{"compound": "KInO2 (potassium indium oxide)", "space_group": "R-3m", "method": "hybrid DFT (HSE06)", "calculated smallest valence-to-conduction band separation at the same k-point [eV]": 3.87}
{"compound": "LiMgPd2Sb2", "space_group": "P-4m2", "system": "wavelength: 633, thickness: 10", "method": "DFT (PBE)", "minimum plasma energy over polarizations [eV]": 6.17, "width of the transparency window above the lowest plasmon [eV]": 0.00, "power reflection coefficient at 633 nm [%]": 78, "LSPR quality factor −ε′/ε″ (λ = 633 nm)": 2.76, "L* value": 70, "redness (a*)": 38}
{"compound": "ZnPtS2", "space_group": "P42/mmc", "method": "DFT (r2SCAN)", "remark": "without LO-TO splitting", "highest optical phonon frequency at Γ [1/cm]": 409}
{"compound": "LiPt", "space_group": "P-6m2", "method": "DFT (r2SCAN)", "Drude plasma frequency calculated with r2SCAN [eV]": 7.05, "ρ(300 K) for 8 nm × 8 nm wire from r2SCAN [uOhm cm]": 7.7, "phonon contribution to the resistivity at 77 K (Ziman formula, r2SCAN meta-GGA) [uOhm cm]": 0.72, "temperature coefficient of the phonon-limited resistivity at room temperature in r2SCAN [% per K]": 0.36, "Drude relaxation time at room temperature (r2SCAN) [fs]": 23.0, "ratio of the largest to the smallest principal resistivity": 3.60}
{"compound": "ReSi2CN3", "space_group": "R3m", "method": "r2SCAN+rVV10", "magnetic moment [μB/atom]": 0.0}
{"compound": "ZnYON", "space_group": "P3m1", "method": "DFT (r2SCAN)", "magnetic moment [μB/atom]": 0.0}
{"compound": "Tm-Zn compound TmZn2", "space_group": "Imma", "method": "DFT (r2SCAN)", "cell volume per atom [Å^3/atom]": 19, "experimental value": "volume = 19.50 Å³/atom (diffraction)"}
{"compound": "SrPt2Ge2 (strontium platinum germanide)", "space_group": "I4/mmm", "method": "DFT (PBE)", "formation energy per atom [eV atom⁻¹]": -0.7}
{"compound": "HgF (mercury fluoride)", "space_group": "I4/mmm", "method": "hybrid DFT (HSE06)", "calculated smallest valence-to-conduction band separation at the same k-point [eV]": 3.68}
{"compound": "TeI", "space_group": "C2/m", "method": "r2SCAN+D4", "ρ [g/cm3]": 5.12, "energy relative to the most stable decomposition products [meV/atom]": 34, "experimental value": "density = 5.56 g/cm³ (β, single crystal, X-ray density, X-ray diffraction)"}
{"compound": "Sr5Mg6Hg4P10 (strontium magnesium mercury phosphide)", "space_group": "C2/m", "method": "DFT (r2SCAN)", "formation energy per atom [eV atom⁻¹]": -0.9}
{"compound": "HgZn4Te5 (mercury zinc telluride)", "space_group": "Imm2", "system": "temperature: 300, bands: hse06, carriers: electrons, doping: 19", "method": "AMSET (r2SCAN's bands fitted to HSE06's, with spin-orbit coupling)", "AMSET-predicted Seebeck coefficient α at room temperature for 10¹⁹ cm⁻³ electron doping [uV/K]": -80}
{"compound": "WLiN2H3", "space_group": "P-6m2", "method": "hybrid DFT (HSE06)", "calculated smallest valence-to-conduction band separation at the same k-point [eV]": 2.76}
{"compound": "Nd6Ti8O25 (neodymium titanium oxide)", "space_group": "P-1", "method": "r2SCAN, of the electrons alone, at long wavelengths", "real part of the refractive index": 2.321, "refractive index anisotropy (Δn)": 0.010}
{"compound": "Ti3MoC4 (titanium molybdenum carbide)", "space_group": "R-3m", "method": "DFT (r2SCAN)", "magnetic moment [μB/atom]": 0.0}
{"compound": "AuCu3-type Ga3Lu", "method": "DFT (PBEsol)", "intrinsic resistivity at 300 K [uOhm cm]": 12, "experimental value": "resistivity = 11.2 μΩ cm (AuCu3 type, single crystal, 300 K, four-probe dc)"}